Calculated properties

ScBO (space group R-3m) by r²SCAN → formation energy -2.15 eV atom⁻¹
CsSi₂₁As₃ (space group P3̄1m) by r²SCAN → formation energy -0.05 eV atom⁻¹
Y₅Sc₂S₈ (space group Immm) by r²SCAN → formation energy -2.29 eV atom⁻¹
ScSbS3 (space group Pnma) by HSE06+D3 → formation energy -1.26 eV atom⁻¹
Mn₂AlC (space group P6₃/mmc) by r²SCAN → formation energy -0.20 eV atom⁻¹
Y₂Bi₁₂PtRuO₂₄ (space group P1̄) by r²SCAN → formation energy -1.51 eV atom⁻¹
double perovskite Sr₂AlTaO₆ by r²SCAN → formation energy -3.38 eV atom⁻¹
Ba₄CuNiTi₂O₁₂ (space group C2/m) by r²SCAN → formation energy -2.56 eV atom⁻¹
Fe₃Rh₂Ga (space group P4/mmm) by r²SCAN → formation energy -0.37 eV atom⁻¹
double perovskite Ba₂ScTaO₆ by r²SCAN → formation energy -3.51 eV atom⁻¹
KAsTeO₆ (space group P3̄1c) by r²SCAN → formation energy -1.41 eV atom⁻¹
BeGaB₃O₇ (space group P2₁/m) by HSE06 → formation energy -2.42 eV atom⁻¹
SbO(AsO₄) (space group P2₁2₁2₁) by r²SCAN → formation energy -1.39 eV atom⁻¹
Ca6Bi2S3 (space group C2/m) by r2SCAN+rVV10 → formation energy -1.66 eV atom⁻¹
Ba₂P (space group R3̄m) by r2SCAN+rVV10 → formation energy -1.03 eV atom⁻¹
Cs2PbHf2O6 (space group R3) by r²SCAN → formation energy -2.70 eV atom⁻¹
L12 MnPt₃ by r²SCAN → formation energy -0.52 eV atom⁻¹
NaBa₃GaAs₂Te₂ (space group P2₁/c) by r2SCAN+rVV10 → formation energy -1.39 eV atom⁻¹
MgPd (space group P4/mmm) by r²SCAN → formation energy -0.72 eV atom⁻¹
Bi₂Pt₃Te₄ (space group P3̄m1) by r2SCAN+D4 → formation energy -0.38 eV atom⁻¹
CsTbTeCl₂ (space group Pnma) by HSEsol → formation energy -2.11 eV atom⁻¹
ThPdSn (space group Pnma), no spin by r²SCAN → formation energy -0.86 eV atom⁻¹
SrLa₂NiS₂ (space group P3̄m1) by r²SCAN → formation energy -1.62 eV atom⁻¹
W₈Sb₁₆O₄₇Se (space group P1) by r2SCANh → formation energy -1.76 eV atom⁻¹
MoGeSi (space group I4mm) by r²SCAN → formation energy -0.26 eV atom⁻¹
InTe₃ (space group Cmcm) by r2SCAN+rVV10 → formation energy -0.19 eV atom⁻¹
VMnCo₂ (space group Fm3̄m) by r²SCAN → formation energy -0.21 eV atom⁻¹
Mn8Sb16O33 (space group P1) by r2SCAN+U → formation energy -1.65 eV atom⁻¹
Ca₂YAu₃ (space group Cmmm) by r²SCAN → formation energy -0.86 eV atom⁻¹
RbAsS₃ (space group Immm) by r2SCAN+rVV10 → formation energy -0.59 eV atom⁻¹
LiNbO3-type MgTiO₃ by HSE06 → formation energy -3.07 eV atom⁻¹; vs measured: MgTiO3 (R-3): formation enthalpy -1570 kJ/mol (298 K, Kubaschewski's thermochemical tables)
scheelite-type NaBiMo₂O₈ (space group I4̄) by r2SCAN+rVV10 → formation energy -2.08 eV atom⁻¹